Computed values

BaTiO3 (barium metatitanate) [R-3, No. 148] by AK13 => mean clamped-ion dielectric constant 4.448, long-wavelength refractive index n_∞ averaged over polarisation directions 2.109, n_e − n_o -0.172; vs measured: BaTiO3 (P4mm): refractive index 2.365 (at 546 nm); BaTiO3 (tetragonal perovskite, P4mm): electronic permittivity 5.3 (single crystal, ellipsometry); BaTiO3 (tetragonal, P4mm): size of the birefringence 0.055 (single crystal, at 589 nm, 298 K, optically negative, nc < na)
CoB (cobalt monoboride) [P-6m2, No. 187], using the RuB cell parameters by PBEsol => density of states N(E) averaged over approximately E_F ± 0.2 eV 0.726 states/eV per atom, mean Fermi velocity ⟨v_F⟩ 2.516 10⁵ m/s, spin polarization P close to the Fermi level -21.48 %, maximum spin magnetic moment on a single atom 0.370 μB
Li3NbO4 (trilithium niobate) [I-42m, No. 121] by AM05 (remark: without LO-TO splitting) => highest optical phonon frequency at Γ 813 1/cm
LaScAs [P4/nmm, No. 129], using the SrScAs cell parameters by LDA => calculated bandgap 0.00 eV
Pt4Si3Ge [Pm] by HSE06 => E_form -0.75 eV/atom
Cu4Fe2SiGeS8 [Pm, No. 6] by PBEsol => V/N 17.6 A^3/atom
TaVCu6Zn4 [I4/mmm, No. 139] by HISS (remark: doubtful: it relaxed to a cell whose proportions differ from the given one's by over 8%) => V/N 13.1 A^3/atom
LaAlTa2O8 [P2/m, No. 10] by MACE-MPA-0 (machine-learned potential) => V/N 12.5 A^3/atom